First-principles data

crystal, space group, case, functional, remark, theoretical absorber band gap in the cell [eV], experiment
tetragonal Al2SiTe, "I-42d, tetragonal", -, "HSE06, with r2SCAN's spin-orbit correction", -, 1.47, -
tetragonal AgGaS4Zn2, "I-42m, tetragonal", -, "HSE06, with r2SCAN's spin-orbit correction", -, 2.77, -
monoclinic LaSiTe3, "P21/c, monoclinic", "light: 520, lifetime: 1, gap: G0W0, bands: semilocal", "G0W0@r2SCAN, with r2SCAN's spin-orbit correction", -, 2.31, -
anti-Ruddlesden–Popper As2Ca4O, "I4/mmm, tetragonal", -, "HSE06, with r2SCAN's spin-orbit correction", -, 1.86, -
SbS2, P21, -, "HSE06, with r2SCAN's spin-orbit correction", -, 1.67, -
rhombohedral As2S6Sn, "R3, rhombohedral", -, "HSE06, with r2SCAN's spin-orbit correction", -, 1.79, -
hexagonal GaP, -, -, "HSE06, with r2SCAN's spin-orbit correction", -, 2.14, "GaP (wurtzite, P63mc): band gap 2.13 eV (nanostructure, 4 K)"
15R-SZn, -, -, "HSE06, without spin-orbit coupling", -, 3.51, SZn (β (cubic)): band gap 3.6 eV (direct)
monoclinic Bi3LaS6, "P21/m, monoclinic", -, "HSE06, with r2SCAN's spin-orbit correction", -, 1.35, -
orthorhombic HgTe4Zn3, "Pmn21, orthorhombic", -, "HSE06, with r2SCAN's spin-orbit correction", -, 1.32, -
Zn2Sn2SbP3, C2, -, "HSE06, with r2SCAN's spin-orbit correction", -, 0.99, -
orthorhombic Bi2HgO5, "Pbca, orthorhombic", -, "HSE06, with r2SCAN's spin-orbit correction", -, 1.27, -
orthorhombic Cu2S3Si, "Cmc21, orthorhombic", -, "HSE06, without spin-orbit coupling", -, 2.38, Cu2S3Si (phase not stated): band gap 2.56 eV
rhombohedral O3SnZr, "R-3, rhombohedral", -, "HSE06, with r2SCAN's spin-orbit correction", -, 2.80, -
triclinic Au2BrI3, "P-1, triclinic", -, "HSE06, with r2SCAN's spin-orbit correction", -, 0.81, -
tetragonal GeMg2P4Sn, "I-4, tetragonal", -, "HSE06, with r2SCAN's spin-orbit correction", -, 2.26, -
orthorhombic Rb2S3, "Cmc21, orthorhombic", "light: sun, lifetime: 1, gap: HSE06, bands: semilocal, shift: 0.31", "HSE06, with r2SCAN's spin-orbit correction and a shift set by hand", with an input set by hand, 2.70, -
orthorhombic AlGaS2Te, "Cmc21, orthorhombic", -, "HSE06, with r2SCAN's spin-orbit correction", -, 2.05, -
kesterite Cu2GeS4Zn, "I-4, tetragonal", -, "HSE06, with r2SCAN's spin-orbit correction", -, 1.94, "band gap 2.25 eV (single crystal, spectroscopic ellipsometry at room temperature)"
hexagonal ErGaO3, -, -, "HSE06, without spin-orbit coupling", 4f levels left out, 4.73, -
Cd2OS, Pna21, "light: lamp, lifetime: 1, gap: HSE06, bands: semilocal, shift: 0.43", "HSE06, with r2SCAN's spin-orbit correction and a shift set by hand", with an input set by hand, 2.06, -
tetragonal BaP2Si, "I-42d, tetragonal", "light: 638, lifetime: 1, gap: HSE06, bands: semilocal", "HSE06, with r2SCAN's spin-orbit correction", -, 1.52, -
orthorhombic K2MoS4, "Pnma, orthorhombic", -, "HSE06, with r2SCAN's spin-orbit correction", -, 2.09, -
ScIn3Se6, R3, -, "HSE06, with r2SCAN's spin-orbit correction", -, 1.17, -
monoclinic As3SbTe6, "Cm, monoclinic", "light: sun, lifetime: 1, gap: HSE06, bands: semilocal, shift: 0.19", "HSE06, with r2SCAN's spin-orbit correction and a shift set by hand", with an input set by hand, 0.75, -
orthorhombic Mg3N4W, "Pmn21, orthorhombic", -, "HSE06, with r2SCAN's spin-orbit correction", -, 4.77, -
orthorhombic Na2PdS2, "Cmc21, orthorhombic", "light: 405, lifetime: 1, gap: G0W0, bands: semilocal", "G0W0@r2SCAN, with r2SCAN's spin-orbit correction", -, 2.32, -
orthorhombic LiN3Si2, "Cmc21, orthorhombic", -, "HSE06, without spin-orbit coupling", -, 6.50, band gap 6.4 eV (powder)
orthorhombic Al4As4SeZn, "Pmn21, orthorhombic", "light: lamp, lifetime: 1, gap: HSE06, bands: semilocal", "HSE06, with r2SCAN's spin-orbit correction", -, 2.16, -
wurtzite CdTe, -, -, "HSE06, with r2SCAN's spin-orbit correction", -, 1.29, "CdTe (hexagonal, P63mc): optical gap 1.41 eV (SILAR-grown polycrystalline film, 272 nm thick, grain size about 22 nm)"
hexagonal MoS8W3, "P-6m2, hexagonal", -, "HSE06, with r2SCAN's spin-orbit correction", -, 1.29, "Mo0.25W0.75S2 (alloy, P63/mmc): band gap 2.27 eV (1 layer, 300 K, scanning tunnelling spectroscopy)"
tetragonal As4CdGe2Mg, "I-4, tetragonal", -, "HSE06, with r2SCAN's spin-orbit correction", -, 1.06, -